Computed values

When rhombohedral Rb2PbSe2O8 (space group #166) is calculated with SevenNet-l3i5 (machine-learned potential), the atomic volume is 17.4 A^3/atom.
We ran GGA-PBEsol on tetragonal V2MoIr9 (space group #123) and found that its atomic volume is 13.9 A^3/atom.
When trigonal Pb4Zn2Se5Te (space group #164) is calculated with r²SCAN, the atomic volume is 26.5 A^3/atom.
We ran r2SCAN+rVV10 on triclinic C12H4At4Se2S4 (space group #2) and found that its atomic volume is 18.3 A^3/atom.
When triclinic C10H6S2 (space group #2) (at a pressure of 3 GPa) is calculated with rVV10, the atomic volume is 9.7 A^3/atom. As measured, C10H6S2 (P-1) at ambient pressure has a volume of 11.80 Å³/atom (298 K, diffraction).
When LaCoH6 (space group R-3m) is calculated with r²SCAN, the atomic volume is 8.4 A^3/atom.
We ran r2SCANh on SrCaV2O7 (space group C2) and found that its atomic volume is 15.4 A^3/atom.
When GaAl3P2As2 (space group Amm2) (-0.8% biaxial strain in the (010) plane) is calculated with GGA-PBEsol, the atomic volume is 21.3 A^3/atom.
We ran r2SCAN+rVV10 on trigonal Co2Ga2Se5 (space group #164) (at a pressure of 1.5 GPa) and found that its atomic volume is 19.9 A^3/atom.
We ran GGA-PBEsol on trigonal ordered In0.5Sc0.5N (space group #164) (P-3m1 ordered phase, 25% dissimilar pairs) and found that its atomic volume is 13.9 A^3/atom.
We ran GGA-PBEsol on tetragonal RbKIn2P2O (space group #107) and found that its atomic volume is 23.7 A^3/atom.
We ran r²SCAN on tetragonal Cs2SnClBr5 (space group #107) and found that its atomic volume is 36.0 A^3/atom.
We ran OFR2 on tetragonal LuFeNSe (space group #123) (remark: not the ground state) and found that its atomic volume is 15.6 A^3/atom.
We ran GGA-PBEsol on GdNiSi (space group I41md) and found that its atomic volume is 17.9 A^3/atom.
When hexagonal Ti3Sn (+2% (0001) biaxial strain) is calculated with r²SCAN, the atomic volume is 18.3 A^3/atom.
When Co5Pd2Ni5 (space group C2/m) (-1% biaxial strain in the (010) plane) is calculated with r²SCAN, the atomic volume is 11.4 A^3/atom.
When orthorhombic LuNiIn2 (space group #63) (+2.4% (001) biaxial strain) is calculated with GGA-PBEsol, the atomic volume is 19.8 A^3/atom.
We ran PET-OMat-S+D3(BJ) (machine-learned potential) on Ba3Sr5Ti8O24 (space group P4/mmm) (+1.5% biaxial strain in the (110) plane) and found that its atomic volume is 12.6 A^3/atom.
When triclinic Al3GaP4S12Se4 (space group #1) is calculated with SevenNet-0+D3(BJ) (machine-learned potential), the atomic volume is 22.1 A^3/atom.
When orthorhombic CTe2 (carbon ditelluride) (space group #62) is calculated with rVV10, the atomic volume is 33.8 A^3/atom.
When rhombohedral Sc3Ag3VTe8 (space group #166) (at a pressure of 6 GPa) is calculated with PET-OMat-S (machine-learned potential), the atomic volume is 25.1 A^3/atom.
When cubic MoMnAs (space group #215) (uniaxially strained by +0.75% along [110]) is calculated with PET-OMat-S (machine-learned potential), the atomic volume is 15.7 A^3/atom.
We ran GGA-PBEsol on trigonal ordered PbSe0.8Te0.2 (space group #156) and found that its atomic volume is 36.3 A^3/atom.
When orthorhombic Ni2Si (dinickel silicide) (space group #62) is calculated with r2SCAN+rVV10, the atomic volume is 10.6 A^3/atom. In experiments on it, the volume is 10.92 Å³/atom (diffraction).